Simulation summary

* rhodium monoboride (112̄1) (P6̄m2, no. 187), another cut: r²SCAN+rVV10 surface energy 2.1 J/m²
* WIn₆O₁₂ (R3̄, no. 148), interstitial hydrogen atom: a hydrogen-like model (on r²SCAN's band mass) interstitial hydrogen's donor level below the conduction-band bottom 0.00 eV, defect's deepest level, from the nearer band edge 0.00 eV
* CuAlO2, doped with 10^19.3 cm⁻³ Mg, grown at 500 °C with anion share 0.62 and copper share 1 and 10^−1 bar of hydrogen, annealed at 410 °C: HSE06 defect energies in mass-action equilibrium (remark: hydrogen from H2 or its compound with the anion, whichever gives it the lower chemical potential; an upper limit) log10 of the compensating charge per cm³ 12
* CrOBr (Pmmn), compare: mixture: RPBE volume in RPBE 22.07 Å³ per atom, formation energy in RPBE -1.340 eV per atom, largest moment on an atom in RPBE 2.47 μB; vs measured: volume 17.40 Å³/atom (diffraction)
* Sn₂Th₃ (P4/mbm, no. 127): GGA-PBE formation energy -0.5 eV per atom
* KSiBO₄ (P6₃, no. 173): r²SCAN density 2.89 g/cm³, energy above competing phases 26 meV/atom, cohesive energy 6.01 eV/atom
* beta-Li2TiO3 (C2/c): DD-r²SCANH computed band gap 5.6 eV
* Pt₃K₂ (P3̄m1, no. 164): r²SCAN+rVV10 volume 35 Å³ per atom